First-principles data

Calculations on Ir2MoTi3 in Cmmm with r2SCAN+SOC yield a calculated band gap of 0.00 eV.

With mBEEF, we obtain for ZrHf2Se2Te4 in P3m1 a density of electronic states g(E) within roughly 0.2 eV on either side of the Fermi level of 0.158 states/eV per atom.

Calculations on ordered PbS0.8Se0.2 in R3m with r2SCAN yield a ΔH_f of -0.57 eV per atom.

Calculations on Zr2Co in I4/mcm with PET-OMat-S (machine-learned potential) yield a cell volume per atom of 18.5 Å³/atom. As measured, it has a volume of 18.62 Å³/atom (diffraction).